Simulation summary

crystal  space group  case  theory  remark  result  experiment
rhombohedral BiSbTe₃  R3m  -  optB86b-vdW  -  computed VBM–CBM gap 0.23 eV  -
Ga2SeTe2  Imm2  +1.5% uniaxial strain along [100]  r²SCAN  -  energy difference ΔE with respect to the unstrained lattice 1.372 meV/atom; tension-positive uniaxial stress 0.973 GPa  -
hexagonal Sb₂O₃  P6₃mc  at 12 GPa  GGA-PBEsol  -  absorption edge at α = 10 μm⁻¹ 2.190 eV; optical reflectivity at a wavelength of 589 nm 32.16 %; refractive index at 589 nm 3.566; k (589 nm) 0.421; refractive index at 193 nm 1.984; k (193 nm) 2.255  Sb2O3 (Fd-3m) at ambient pressure: refractive index = 2.087 (at 589 nm)
Pd4Ag5  C2/m  -  r²SCAN  -  mean density of states in a window of roughly ±0.2 eV centred on E_F 0.302 states/eV per atom  -
Pt3In  I4/mmm  -  GGA-PBEsol  -  volume per atom 16.0 Å³/atom  Pt3In (Pm-3m): volume = 15.86 Å³/atom (diffraction)
K2Ag2CuPdS4  Cm  -  MACE-MPA-0 (machine-learned potential)  doubtful: the cell's symmetry or starting geometry may have kept it from a lower structure  volume per atom 21.3 Å³/atom  -
hexagonal ordered Si₀.₅Sn₀.₅  P6₃mc  -  mBJ  -  computed E_g (direct) 0.725 eV  -
AlNi5  Cmmm  -  rVV10  -  volume per atom 11.3 Å³/atom  -
orthorhombic Ru₃CuPtNi₇  Pmmm  -  PET-OMat-S (machine-learned potential)  without LO-TO splitting  highest optical phonon frequency at Γ 244 cm⁻¹  -
tetragonal Cs₂MgPbP₂  P-4m2  constrained to the Cs₂MgCdP₂ lattice  r²SCAN  -  average nearest-neighbour interatomic distance 3.049 Å; mean Pb-site bond distance (CN = 4) 2.800 Å  -
orthorhombic BSc₃N₄  Imm2  -  LDA  -  computed E_g (direct) 1.964 eV  -
monoclinic ZnHgSSe  P2/m  -  MS0  -  mean density of states in a window of roughly ±0.2 eV centred on E_F 0.249 states/eV per atom  -